* orthorhombic SnCu₃O₄ in #25: HSE06 hybrid DFT largest spin moment on one atom 0.671 μB
* trigonal Ca₃Mn₂FeO₉ in #156, at the lattice parameters of Sr₃Mn₂FeO₉: HSE06 hybrid DFT largest spin moment on one atom 3.649 μB
* cubic CoCu in #221: GGA-PBEsol largest spin moment on one atom 1.428 μB
* cubic LiTbNiSn in #216: PBEsol+SOC largest spin moment on one atom 5.744 μB, largest orbital moment on one atom, in size 1.692 μB
* CaTiCl5 in C2/c: HSE06 hybrid DFT largest spin moment on one atom 0.870 μB
* orthorhombic Sr₂CuF₆ in #64, uniaxial strain ∥ [100]: -0.5%: HSE06 hybrid DFT largest spin moment on one atom 0.802 μB
* orthorhombic HfTi₂VO₈ in #21, +0.8% (100) biaxial strain: HSE06 hybrid DFT largest spin moment on one atom 0.953 μB
* tetragonal Fe₇TlN₂ in #123: N12-SX largest spin moment on one atom 3.028 μB
* KGdTe2 in R-3m, +1.5% uniaxial strain along [1-100], other dimensions held: HSE06 hybrid DFT largest spin moment on one atom 6.884 μB
* EuOBr in P4/nmm, +2.4% uniaxial strain along [001], other dimensions held: MGGAC largest spin moment on one atom 5.907 μB
* cubic Ba₂RuFeO₆ in #225, uniaxial strain ∥ [111]: -0.75%: HSE06 hybrid DFT largest spin moment on one atom 4.170 μB
* tetragonal Ba₂NiP₂ in #139, at 1 gigapascals: HSE06 hybrid DFT largest spin moment on one atom 1.185 μB
* orthorhombic MgV₂O₅ in #63: GGA-PBEsol (remark: doubtful: the result may have an error that comes from the set-up or the analysis) largest spin moment on one atom 0.673 μB
* triclinic MgMn₂NbO₆ in #1: vdW-DF-cx largest spin moment on one atom 4.297 μB
* FeBr3 in R-3, at 0.5 GPa: rVV10 largest spin moment on one atom 3.648 μB; vs measured: FeBr3 (R-3) at ambient pressure: ordered moment = 4.9 μB (single crystal, for Fe, 4.8 K, single-crystal neutron diffraction)
* Na3Mn2BiO6 in C2/m: GGA-PBEsol largest spin moment on one atom 3.467 μB
* tetragonal NbMo₂CrN₂ in #99, under biaxial strain of +3% in the (001) plane, other dimensions fixed: HSE06 hybrid DFT (remark: doubtful) largest spin moment on one atom 3.016 μB
* A-site-ordered spinel CuInCr₄Se₈, spin-parallel state: HSE12s largest spin moment on one atom 3.202 μB
* H6VO3F3 in R3m: GGA-PBEsol largest spin moment on one atom 1.843 μB, median energy of the optical transitions 10.45 eV
* triclinic K₂H₄CoTe₂O₁₀ in #2: HSE06 hybrid DFT largest spin moment on one atom 0.873 μB, median energy of the optical transitions 4.568 eV
* hexagonal MnI₃ (manganese triiodide) in #193, spin-parallel state: DFT-LDA largest spin moment on one atom 3.640 μB
* orthorhombic PuIn₂ in #65, +1.5% (100) biaxial strain: HSE06 hybrid DFT (remark: not the ground state; doubtful: the result may have an error that comes from the set-up or the analysis) largest spin moment on one atom 5.027 μB
* monoclinic Ba₃IrO₆ in #12, -1.2% (010) biaxial strain: GGA-PBEsol largest spin moment on one atom 1.504 μB, energy relative to the unstrained cell 2.600 meV/atom, mean in-plane stress, positive in tension -1.974 GPa
* tetragonal KNaMnH₆ in #119: rMGGAC largest spin moment on one atom 3.135 μB
* LiCrS2 in C2/m, at 1.5 GPa: PBEsol+U largest spin moment on one atom 2.793 μB; vs measured: LiCrS2 (P-3m1) at ambient pressure: ordered moment = 2.26 μB (powder, for Cr, neutron diffraction)
* Au2Co2TeO6 in C2/m: MS2 largest spin moment on one atom 2.671 μB
* tetragonal O (oxygen) in #136, at 2 gigapascals: HSE06+D3 largest spin moment on one atom 0.830 μB, median energy of the optical transitions 17.22 eV
* trigonal Ta₂WVTe₈ in #156: HSE06 hybrid DFT largest spin moment on one atom 1.500 μB
* PbMnZnF6 in P312: LDA+U largest spin moment on one atom 4.661 μB
* trigonal LaMnSbO₆ in #149, under biaxial strain of +2% in the (0001) plane, other dimensions fixed: mBEEF largest spin moment on one atom 2.840 μB
* α-MnMoO4-type chromium vanadate in #12: r2SCAN meta-GGA largest spin moment on one atom 2.780 μB; vs measured: CrVO4 (Cmcm): ordered moment = 2.1 μB (powder, for Cr, 4.2 K, low-resolution neutron diffraction)
* cubic Sr₂FeNbO₆ (strontium iron niobate) in #225: HLE17 largest spin moment on one atom 4.038 μB